Calculated properties

Compound	Space group	System	Theory	Remark	Result	observed
NbW4Mo2	Fmm2, #42	-	HSE	-	density of states within about 0.2 eV of the Fermi level 0.335 states/eV per atom	-
Ti2VSi2Ge	Cmmm, #65	-	r2SCAN+SOC	-	density of states within about 0.2 eV of the Fermi level 0.556 states/eV per atom	-
SmRu2Ge2 (100) surface	I4/mmm, #139	4.2 Å film	GGA-PBEsol	doubtful	density of states within about 0.2 eV of the Fermi level 2.453 states/eV per atom; spin polarisation near the Fermi level 63.22 %; largest spin moment on one atom 5.406 μB	-
AgNiO2	C2/c	-	r²SCAN	-	density of states within about 0.2 eV of the Fermi level 0.148 states/eV per atom; spin polarisation near the Fermi level 99.92 %; largest spin moment on one atom 0.913 μB	AgNiO2 (2H hexagonal, charge-ordered sqrt3 x sqrt3 cell, P6322): ordered moment 1.522 μB (for Ni, 4 K, neutron powder diffraction)
BaInAs (001) surface	Pnma, #62	9.5 Å film	HSE	-	density of states within about 0.2 eV of the Fermi level 0.180 states/eV per atom	-
Zr2Ir6B (111) surface	Fm-3m, #225	18.6 Å film	r²SCAN	-	density of states within about 0.2 eV of the Fermi level 0.392 states/eV per atom	-
CaLa4Te5 (110) surface	I4/mmm, #139	12.7 Å film	r²SCAN	-	density of states within about 0.2 eV of the Fermi level 0.577 states/eV per atom	-
Ni4Cu5 (110) surface	I4/mmm, #139	10.5 Å film	HSE	doubtful: the cells may be in different spin or electronic states, so their differences needn't come from the stated change	density of states within about 0.2 eV of the Fermi level 0.293 states/eV per atom; spin polarisation near the Fermi level -6.69 %; largest spin moment on one atom 1.043 μB	-
FePt3	I4/mmm	(100) surface, 3.9 Å film	r²SCAN	-	density of states within about 0.2 eV of the Fermi level 0.815 states/eV per atom; spin polarisation near the Fermi level -41.99 %; largest spin moment on one atom 3.524 μB	-
ScPdP	P-62m, #189	-	HSE	-	density of states within about 0.2 eV of the Fermi level 0.111 states/eV per atom	-
MgRu2Al3 (101) surface	P4/mmm, #123	11.7 Å film	SG4	-	density of states within about 0.2 eV of the Fermi level 0.495 states/eV per atom	-
HfNbN2 (010) surface	Pbcm, #57	10.5 Å film	GGA-PBEsol	-	density of states within about 0.2 eV of the Fermi level 0.368 states/eV per atom	-
Ru2PtNiAl4	P4/mmm	(110) surface, 6.4 Å film	r²SCAN	-	density of states within about 0.2 eV of the Fermi level 0.407 states/eV per atom	-
HfAu5	Cmmm, #65	-	r2SCAN+D3(BJ)	-	density of states within about 0.2 eV of the Fermi level 0.414 states/eV per atom	-
Mg3Y3CuSi2 (10-10) surface	P-62m, #189	18.5 Å film	r²SCAN	-	density of states within about 0.2 eV of the Fermi level 0.387 states/eV per atom	-
MgZrSb2 (10-10) surface	P-3m1, #164	3.5 Å film	MS-B86bl	-	density of states within about 0.2 eV of the Fermi level 0.427 states/eV per atom	-
VMo4 (0001) surface	R-3m, #166	17.9 Å film	vdW-DF-cx	-	density of states within about 0.2 eV of the Fermi level 0.743 states/eV per atom	-
Mg4La5Al (110) surface	P4/mmm, #123	5.5 Å film	GGA-PBEsol	-	density of states within about 0.2 eV of the Fermi level 1.551 states/eV per atom	-
Ti3W (001) surface	Cmcm, #63	4.4 Å film	WC	-	density of states within about 0.2 eV of the Fermi level 1.519 states/eV per atom	-
Hf3NbAl2	P-3m1	(10-10) surface, 8.3 Å film	SCAN+rVV10	-	density of states within about 0.2 eV of the Fermi level 0.870 states/eV per atom	-
LaPtPdIn (11-20) surface	R3m, #160	4.6 Å film	HSE12s+SOC	doubtful	density of states within about 0.2 eV of the Fermi level 0.362 states/eV per atom	-
Au3Cu (100) surface	I4/mmm, #139	7.9 Å film	DFT-LDA	-	density of states within about 0.2 eV of the Fermi level 0.306 states/eV per atom	-
ZrNbAlC	P-3m1	(10-10) surface, 8.3 Å film	r2SCAN+rVV10+SOC	-	density of states within about 0.2 eV of the Fermi level 0.539 states/eV per atom	-
CoPtSi	F-43m	(110) surface, 9.6 Å film	GGA-PBEsol	-	density of states within about 0.2 eV of the Fermi level 0.759 states/eV per atom	-
ScNb2B4	Immm, #71	-	HISS	-	density of states within about 0.2 eV of the Fermi level 0.168 states/eV per atom	-
GdCuGa3 (100) surface	I4mm, #107	8.2 Å film	mBEEF	-	density of states within about 0.2 eV of the Fermi level 0.517 states/eV per atom; spin polarisation near the Fermi level -16.16 %; largest spin moment on one atom 6.953 μB	-
RuPdGa2	Fm-3m	(110) surface, 4.3 Å film	DFT-LDA	-	density of states within about 0.2 eV of the Fermi level 0.577 states/eV per atom	-
PtNi2Sn4	R-3m	-	HISS	-	density of states within about 0.2 eV of the Fermi level 0.249 states/eV per atom	-
Ca2CuGe2	C2/m, #12	-	HSE	-	density of states within about 0.2 eV of the Fermi level 0.266 states/eV per atom	-
CaFeO3	Pnma	(100) surface, 10.5 Å film	r²SCAN	-	density of states within about 0.2 eV of the Fermi level 0.094 states/eV per atom; spin polarisation near the Fermi level 95.49 %; largest spin moment on one atom 3.309 μB	-
Ag2ZnF5 (010) surface	Cmcm, #63	10.8 Å film	r2SCAN+SOC	-	density of states within about 0.2 eV of the Fermi level 0.494 states/eV per atom	-
MgScCu2 (110) surface	Fm-3m, #225	8.9 Å film	optB88-vdW	-	density of states within about 0.2 eV of the Fermi level 0.771 states/eV per atom	-